Calculated properties

AlIn2Ga3As6 (Cm), sheared by +2.4% between the [001] and [010] axes by HSE06@PBE -> computed band gap 0.73 eV
lanthanum aluminum oxide (Imma) by GW (G0W0 from PBE) -> computed band gap 5.31 eV; vs lab value: LaAlO3 (phase not stated): band gap 5.8 eV
PtTe (R-3m), +2% biaxial strain in the (0001) plane, other dimensions held by PBE+D3(BJ) -> computed band gap 0.00 eV; vs lab value: unstrained PtTe (R-3m): band gap 0 eV (a metal, no gap)
PbSiCO (P3m1) by LAK -> computed band gap 0.00 eV
GeSc2Se2Te2 (P1) by HSE06 hybrid DFT -> computed band gap 0.39 eV
GeSiO4 (P-3m1), on the lattice of SnSiO4 by DFT (PBE) -> computed band gap 1.37 eV
ordered GaSe0.75S0.25 (P3m1), (0001)-plane biaxial strain: -2% by r²SCAN+D3(BJ) -> computed band gap 1.63 eV
zirconium orthogermanate (P2_12_12) by LAK -> computed band gap 3.70 eV
KAlTe2 (I4/mcm), (001)-plane biaxial strain: +2% by GW (G0W0 from PBE) -> computed band gap 2.79 eV
W3MoO12 (Pmm2) by HSE06 hybrid DFT -> computed band gap 1.46 eV
W2GeSi3 (Amm2), +3% biaxial strain in the (100) plane by r2SCAN meta-GGA -> computed band gap 0.00 eV
ordered Zr0.5Ti0.5O2 (I4_1/amd) by BLYP -> computed band gap 3.23 eV; vs lab value: Zr0.5Ti0.5O2 (alloy, Pbcn): band gap 3.65 eV (diffuse reflectance at room temperature)